{"formula": "Sr2CuO3", "sg": "Immm", "case": "-1% uniaxial strain along [001]", "xc": "PBEsol+DMFT", "remark": "doubtful: the run may have ended in a false, metastable or unconverged electronic or spin state", "highest long-lived on-site d-electron moment in the paramagnetic (PM) phase [μ_B]": 0.127, "quasiparticle mass renormalization": 1.562}
{"formula": "BrClH2Li4O2", "sg": "Pm, No. 6", "xc": "r²SCAN", "ΔEf [eV/atom]": -1.7}
{"formula": "AlBa2GaGe2Zn4", "sg": "Amm2, No. 38", "xc": "BEEF-vdW", "ΔEf [eV/atom]": -0.4}
{"formula": "Al3AsGaP3", "sg": "Pm, No. 6", "xc": "LDA", "ΔEf [eV/atom]": -0.5}
{"formula": "Cd2SeTe3Zn2", "sg": "R3m, No. 160", "xc": "GGA-PBEsol", "ΔEf [eV/atom]": -0.4}
{"formula": "MgLu2GeO6", "sg": "R3", "case": "+1.2% biaxial strain in the (0001) plane", "xc": "r²SCAN", "volume [Å^3/atom]": 11}
{"formula": "AuNaSe", "sg": "F-43m, No. 216", "xc": "LDA", "calculated E_gap [eV]": 0.0}
{"formula": "Cu2HfMgTe4", "sg": "I-42m, No. 121", "case": "biaxially strained by -3% in the (001) plane", "xc": "r²SCAN", "out-of-plane strain ε⊥ for the (001) orientation [%]": 3.804}
{"formula": "N2SiZn", "sg": "R3m, No. 160", "case": "under 6 GPa pressure", "xc": "r²SCAN", "average lattice thermal conductivity at room temperature [W/m·K]": 69.52, "κ_lat ⊥ c at room temperature [W/m·K]": 78.07, "lattice thermal conductivity κL along c at room temperature [W/m·K]": 52.41, "directionally averaged lattice thermal conductivity at room temperature without isotope scattering [W/m·K]": 82.56}
{"formula": "Ba2NRuZn", "sg": "P4/mmm, No. 123", "xc": "HISS+SOC", "volume [Å^3/atom]": 25}
{"formula": "As2GaIn2Sb", "sg": "P-3m1, No. 164", "case": "strained +3.38% in shear between [0001] and [1-100]", "xc": "r²SCAN", "mean NN distance [angstrom]": 2.764, "minimum first-shell distance around Sb [angstrom]": 3.010, "distance from Sb to its farthest first-shell neighbor [angstrom]": 3.113}
{"formula": "3R-MoSe2", "case": "biaxially strained by +2.4% in the (0001) plane", "xc": "r2SCAN+D3(BJ)", "volume [Å^3/atom]": 21}
{"formula": "Co3Si", "sg": "Pm-3m, No. 221", "xc": "PBEsol+SOC", "electronic density of states near the Fermi level (within about 0.2 eV) [states/eV per atom]": 1.642, "max. atomic spin moment ms [μ_B]": 0.926, "largest single-atom μ_orb (magnitude) [μ_B]": 0.066}
{"formula": "Hf3NiRu2", "sg": "P4/mmm, No. 123", "xc": "SevenNet-l3i5 (machine-learned potential)", "ΔEf [eV/atom]": -0.7}
{"formula": "AuBa", "sg": "P63/mmc, No. 194", "xc": "optB88-vdW", "volume [Å^3/atom]": 39, "observed": "AuBa (Pnma): volume = 32.83 Å³/atom (diffraction)"}
{"formula": "Mo3N4V", "sg": "P-6m2, No. 187", "case": "strained +2.4% in shear between [0001] and [1-100]", "xc": "r²SCAN", "electronic density of states near the Fermi level (within about 0.2 eV) [states/eV per atom]": 0.348, "ΔE vs. the undeformed cell [meV per atom]": 4.198, "τ [GPa]": 5.867}
{"formula": "AlCoNbNi", "sg": "F-43m, No. 216", "case": "under 4.5 GPa pressure", "xc": "r²SCAN", "net magnetic moment μ [μ_B/atom]": 0.4}
{"formula": "HgTe5Zn4", "sg": "R3m, No. 160", "case": "uniaxial [1-100] strain of -1.5%", "xc": "HSE", "mean transverse normal strain [%]": 0.431}
{"formula": "BaIrO6Si", "sg": "P312, No. 149", "case": "uniaxial [11-20] strain of +1%", "xc": "SevenNet-l3i5 (machine-learned potential)", "volume [Å^3/atom]": 14}
{"formula": "Cd4SSe3", "sg": "Cm", "xc": "GGA-PBEsol", "remark": "without LO-TO splitting", "highest-frequency Γ mode without LO–TO splitting [cm-1]": 259}
{"formula": "Heusler NbCo2Al", "sg": "Fm-3m", "case": "+1.6% biaxial strain in the (001) plane", "xc": "GGA-PBEsol", "volume [Å^3/atom]": 13}
{"formula": "AsCa2LiO", "sg": "P4/mmm, No. 123", "xc": "GGA-PBEsol", "calculated lowest direct band-gap energy E_dir [eV]": 0.305}
{"formula": "Bi3P4S4Sb", "sg": "P1, No. 1", "xc": "LAK", "effective mass of electrons [m0]": 0.27}
{"formula": "SbSrZn", "sg": "C2/m, No. 12", "xc": "r2SCAN+SOC", "calculated E_gap [eV]": 0.6}